Simulation summary

Pb2V2O5(SeO3)2 (No. 2)
functional: PBE0
unit-cell parameter a: 6.919 Å
cell length b: 7.227 Å
c: 9.950 Å
angle between the b and c axes: 97.27 deg
β: 93.65 deg
γ: 95.79 deg

BiO(IO3) (No. 29), using the r2SCAN-rVV10 relaxed structure
functional: r2SCANh
calculated min. direct gap: 3.74 eV

CdP4 (P21/c)
functional: vdW-DF-cx
formation energy: -0.07 eV/atom

rock-salt BaO (No. 225), r²SCAN-relaxed geometry
functional: G0W0@r2SCAN
calculated min. direct gap: 3.85 eV
experimental value: smallest direct gap 3.98 eV (NaCl type, single crystal, 2 K, direct gap at X point)

CeCo3B2 (P6/mmm)
functional: HSEsol
cell volume per atom: 10.9 A^3/atom
experimental value: volume 11.23 Å³/atom (diffraction)

BiMg2VO6 (No. 62)
functional: r2SCANh
calculated bandgap energy: 4.54 eV

delta-CsSnI3, using the r2SCAN-rVV10 relaxed structure
functional: G0W0@r2SCAN
calculated bandgap energy: 3.37 eV

fluorite TbO2 (No. 225)
functional: PET-OMat (a learned potential that was trained on PBE), at its own relaxed structure and not DFT's
remark: in space group I4/mmm
formation energy: -2.73 eV/atom
experimental value: formation enthalpy -971.5 kJ/mol (298 K)

double perovskite Cs2NaFeCl6 (Fm-3m)
functional: revPBE+D3
remark: in its own antiferromagnetic order
net magnetic moment μ: 0.00 Bohr magnetons per atom

cubic KNbO3
functional: vdW-DF2
isotropic modulus of rigidity: 108 GPa
aggregate Young's modulus: 266 GPa
polycrystalline Poisson's ratio ν: 0.231
elastic stiffness constant C11: 352 GPa
elastic stiffness constant C12: 70.9 GPa
elastic stiffness constant C13: 70.9 GPa
experimental value: C11 255 GPa (cubic perovskite), C12 80 GPa (cubic, high-temperature cubic phase)

columbite CoNb2O6
functional: HSE06+D3
remark: D3 may have made this false
cell volume per atom: 11.1 A^3/atom
experimental value: volume 11.32 Å³/atom (diffraction)

Ba2YTaO6 (Fm-3m)
functional: RPBE
cell volume per atom: 15.8 A^3/atom

K2ReH9 (P-62m)
functional: r2SCAN0
calculated bandgap energy: 7.46 eV

Rh (No. 225)
functional: revTPSS
elastic stiffness constant C33: 473 GPa
elastic stiffness constant C44: 216 GPa
elastic stiffness constant C66: 216 GPa
experimental value: C44 184.1 GPa (single crystal, 300 K)

chalcopyrite CuAlTe2
functional: BEEF-vdW
calculated min. direct gap: 1.04 eV
experimental value: band gap 2.06 eV (chalcopyrite, 300 K)

C15 NbCr2 (No. 227)
functional: BLYP
cell volume per atom: 14.4 A^3/atom
experimental value: volume 14.13 Å³/atom (diffraction)

CaSiN2 (Pbca)
functional: PBE0
cell volume per atom: 12.1 A^3/atom
experimental value: volume 12.11 Å³/atom (150 K, diffraction)

KVO3 (Pbcm)
functional: r2SCAN0
static dielectric constant: 11.9
experimental value: static permittivity 9.5 (single crystal, along c)

MAX-phase Ti2GeC
functional: PBE+D3
incompressibility: 170 GPa
experimental value: bulk modulus 211 GPa (MAX phase)

hexagonal Na3Sb
functional: B3LYP
unit-cell parameter a: 5.368 Å
c: 9.542 Å
experimental value: a = 5.366 Å

monoclinic TaNi3
functional: optB88-vdW
net magnetic moment μ: 0.00 Bohr magnetons per atom

BaTm2ZnO5 (Pnma)
functional: RPBE
static dielectric constant: 24.9
experimental value: static permittivity 16.1 (at 9.9 GHz)

beta-AgI
functional: DFT (r2SCAN)
formation energy: -0.31 eV/atom
experimental value: formation enthalpy -14.91 kcal/mol (iodargyrite, 298 K)

Na2Ti3O7 (No. 11)
functional: rev-vdW-DF2
remark: without LO-TO splitting
highest optical phonon frequency at Γ: 883 cm^-1